rhombohedral ZnSiO₃ (R-3c) by GGA-PBEsol → cell volume per atom 10.6 Å3/atom; vs measured: ZnSiO3 (C2/c): volume 11.05 Å³/atom (diffraction)
cubic Be₅Co (F-43m) by PET-OMAD-S (machine-learned potential) (remark: without LO-TO splitting) → highest Γ-point phonon frequency 1004 cm-1
zinc-blende SiGe, +0.5% (001) biaxial strain by Tersoff (force field) → strain energy 0.504 meV/atom, average of the two in-plane principal stresses (tension taken as positive) 0.756 GPa
half-Heusler ScNiSb, +0.5% (111) biaxial strain by GGA-PBEsol (remark: without LO-TO splitting) → highest Γ-point phonon frequency 246 cm-1